[optB86b-vdW] ZnGeBr6 [R3], sheet, 1 layer: electron affinity χ = 5.59 eV
[DFT-PBE] rock-salt GdN: magnetization M = 3.50 μB per atom; vs measured: saturation moment per atom 3.5 μB
[DFT (LDA)] Mg2ZnO3 (001) [I4/mmm, tetragonal], t_film = 19.0 Å (remark: doubtful: it includes the strain energy of another functional's geometry): surface energy = 1.17 J m⁻²
[DFT-PBE] YAlO3 (11-20) [R-3c, rhombohedral], t_film = 8.0 Å: average nearest-neighbor distance = 1.948 Å, distance between the top and bottom atomic planes of the slab = 7.210 Å, shortest interatomic distance d_min = 1.839 Å
[PBE+D3(BJ)] rhombohedral Bi2Se3 [R-3m], sheet, 3 layers: electron affinity χ = 5.10 eV
[PBE+D3(BJ)] GaP: volume per atom = 20.7 Å³ per atom; vs measured: volume 20.24 Å³/atom (diffraction)
[r2SCAN+rVV10] ordered Ga0.5Al0.5As0.375Sb0.625 [P1, triclinic], neutral vacancy on the Ga sublattice (V_Ga) (site 2 of 4), pure-element reservoirs, 32-atom supercell: formation energy E_f = 2.68 eV
[DFT (LDA)] BiSbS3 [R3m], sheet, 3 layers: theoretical minimum direct band gap = 0.318 eV